Computed values

In experiments on V2C (Pbcn), the volume is 10.99 Å³/atom (diffraction). PET-OMat-S (machine-learned potential) gives divanadium carbide (space group P-3m1) a volume per atom of 10.9 Å³ per atom. PBE gives the As_Se defect in ZnMgSSe (space group Pmm2) (substituted fraction x = 1/8) a substitution energy of 2.39 eV. PBE gives InAlGa2Y2N6 (space group P1) an average ε∞ of 6.258. Experiment gives Pd2Si (P-62m) a work function of 5.1 eV. PBE predicts that the (10-10) surface of Pd2Si (space group P-62m) (22.4 Å film) has an E_vac − EF of 4.58 eV. HSE06 gives the (11-20) surface of hexagonal diamond Si (space group P63/mmc) (9.5 Å film, hydrogen-capped) a CBM depth below vacuum of 3.18 eV. revPBE predicts that Si3GeSn2(100) surface (space group Imm2) (hydrogen-terminated film, 8.2 Å thick) has a CBM depth below vacuum of 3.50 eV. PBE gives IrRu (space group P-6m2) an a of 2.732 Å, a lattice parameter c of 4.359 Å, a crystal density of 17.28 g/cm3, a mean NN distance of 2.690 Å and a shortest interatomic distance of 2.690 Å. PBE0@PBE gives Rb4HCl3(110) surface (space group P4/mmm) (9.7 Å thick film) a theoretical bandgap energy of 4.46 eV. Experiment gives bulk ZrS2 (P-3m1) a band gap of 1.82 eV. PBE predicts that zirconium disulfide(010) surface (space group P21/c) (12.7 Å thick film) has a theoretical bandgap energy of 0.76 eV. PBEsol gives Zr3HfN4(100) surface (space group Imm2) (6.3 Å thick film) an E_surf of 2.75 J/m^2. PBE predicts that scandium aluminate(11-20) surface (space group R3c) (10.2 Å thick film) has an E_surf of 1.42 J/m^2. SevenNet-l3i5 (machine-learned potential) predicts that ZnMg2Cd3Te6 (space group P31m) has a vt (polycrystal) of 1.584 km/s and a θD from the mean sound velocity of 162.5 K. HSEsol gives the I_Te defect (site 2 of 3) in a sheet of Bi2Sb2Se3Te3 (substituted fraction x = 1/6) (remark: doubtful) an E_vac − EF of 4.77 eV. PBEsol predicts that the (010) surface of CrCoCu (space group Imm2) (8.7 Å film) (remark: doubtful) has an E_vac − EF of 4.80 eV. PBEsol gives Ga substituting for Si in Ge3SiO8 (space group C2/m) (1 in 4) a theoretical largest energy gap near the Fermi level of 2.181 eV and a theoretical gap between the highest occupied and lowest unoccupied levels of 0.000 eV. r2SCAN gives Pt2LaSi2(110) surface (space group P4/nmm) (6.4 Å thick film) an E_surf of 1.34 J/m^2. LDA gives Sn2SiGeO8 (space group Immm) an electron effective mass of 0.25 m_e. PBEsol predicts that indium oxide(110) surface (space group C2/m) (9.5 Å thick film) has a mean NN distance of 2.039 Å, a film thickness (nucleus to nucleus) of 8.883 Å and a shortest interatomic distance of 1.978 Å. revPBE+D3(BJ) predicts that a neutral Al-on-In antisite (site 1 of 2) in In2Ga3AlN6 (space group P3m1) (36-atom cell, from the pure elements) (remark: doubtful: it includes the strain energy of another functional's geometry) has a formation energy E_f of -3.07 eV. PBEsol predicts that O substituting for N in Ge3N4 (space group I-43d) (1 in 16) has an a of 6.847 Å, an avg. dopant–NN distance (3 neighbors) of 1.932 Å and a relative change in mean atomic volume of 1.752 %. PBEsol+D3(BJ) gives a slab model of the (100) surface of indium bismuthide (t ≈ 10 Å, outermost Bi atoms replaced with As) an E_vac − EF of 4.32 eV. r2SCAN predicts that the Bi_Si defect in Ta2SiGe (space group Imm2) (substituted fraction x = 1/8) has a DOS within ~0.4 eV of EF of 0.398 states/eV per atom. PBE predicts that the Sn_Al defect in calcite-type aluminum orthoborate (substituted fraction x = 1/8) has a net spin magnetisation per cell of 0.998 μB and a maximum local spin moment of 0.430 μB. r2SCAN gives RuZrCa2O6 (space group I4/m) a total magnetic moment per atom of 0.20 μ_B/atom. PBEsol gives the (100) surface of TiBrCl (space group P4/nmm) (9.2 Å film) a maximum local spin moment of 2.136 μB. HSE06 predicts that Nb2Ta2Y3LaO16 (space group C2) has a theoretical bandgap energy of 5.31 eV. LDA gives Zn2GaScIn2O8 (space group Pm) (remark: doubtful) a harmonic average of the effective mass of holes over crystal directions of 2.001 m_e. HSE06@PBE predicts that the (11-20) surface of Li3LaCSe (space group P3m1) (10.1 Å film) has a VBM depth below vacuum of 3.25 eV. RPBE predicts that GeLuScTiO6 (space group R3) (remark: doubtful: it includes the strain energy of another functional's geometry) has a heat of formation of -2.69 eV/atom. MACE-MPA-0 (machine-learned potential) gives NiCoB (space group Fmmm) a heat of formation of -0.26 eV/atom. MACE-MPA-0 (machine-learned potential) gives BiScO2Se (space group Cmcm) a volume per atom of 17.4 Å³ per atom. HSE06@PBE gives PbSb2O6-type strontium metaantimonate(10-11) surface (3.5 Å thick film) a VBM depth below vacuum of 7.80 eV.